- W: EAM (force field) volume per atom 15.8 Å³ per atom [measured: volume = 15.85 Å³/atom (298 K, diffraction)]
- GeIn2Te4 (R-3m): LDA volume per atom 27.9 Å³ per atom
- YScAuGa (P-43m), -1.6% biaxial strain in the (001) plane: PET-OMAD-S (machine-learned potential) volume per atom 20.3 Å³ per atom
- BaBiO2Br (I4mm), +2% uniaxial strain along [110]: PET-OMAD-S (machine-learned potential) volume per atom 22.3 Å³ per atom
- Fe5Ni (R-3m), -1.6% biaxial strain in the (11-20) plane: PBE volume per atom 13.7 Å³ per atom
- ordered CdS0.6Se0.4 (R3m), +1% biaxial strain in the (0001) plane: PBEsol volume per atom 26.3 Å³ per atom
- NaCsSe (P4/nmm): PBE volume per atom 40.7 Å³ per atom [measured: volume = 33.56 Å³/atom (diffraction)]
- LiBF4 (Cmcm): PBEsol+U (remark: doubtful: it relaxed to a cell whose proportions differ from the given one's by over 8%) volume per atom 10.2 Å³ per atom [measured: LiBF4 (P3121): volume = 12.67 Å³/atom (200 K, diffraction)]
- Hf2CN (Pmmn): optB88-vdW volume per atom 12.1 Å³ per atom
- TiNbAlC (P-6m2), P-6m2 order with 0% unlike pairs: PBEsol volume per atom 14.0 Å³ per atom
- MoSi2C3 (Imm2), -1.5% uniaxial strain along [100]: MACE-MPA-0 (machine-learned potential) volume per atom 11.4 Å³ per atom
- WTa5Cr2N8 (C2/m), no spin: PBEsol volume per atom 9.9 Å³ per atom
- Au3Al2GaTe6 (Cm): PET-OMat-S (machine-learned potential) volume per atom 31.8 Å³ per atom
- W3VS7Se (P3m1): rev-vdW-DF2 volume per atom 18.1 Å³ per atom
- AlB5N6 (P-6m2): CHGNet 0.3.0+D3(BJ) (machine-learned potential) volume per atom 9.9 Å³ per atom
- WVO4 (Cmmm), at 8 GPa: RPBE volume per atom 10.5 Å³ per atom